Calculations on ZnGeN2 [P3m1] with GGA-PBEsol (remark: doubtful) yield a shortest distance from N to its first shell of neighbours of 1.781 Å.

With r²SCAN, we obtain for CsCl-type AuLu (-3% biaxial strain in the (111) plane) a volume of 21.0 Å³/atom. In experiments on unstrained AuLu (Pm-3m), the volume is 21.35 Å³/atom (diffraction).

With GGA-PBE, we obtain for Si6C5Ge [Cm] (-4.5% biaxial strain in the (010) plane) a calculated band gap of 0.00 eV.

Calculations on zirconium orthosilicate [F-43m, No. 216] with DFT-LDA yield a lowest optical phonon at the zone centre (negative if imaginary) of 48.19 cm⁻¹ and a mean electronic relative permittivity of 2.321. In experiments on ZrSiO4 (zircon, I41/amd), the electronic permittivity is 3.84 (at optical frequencies, approximate).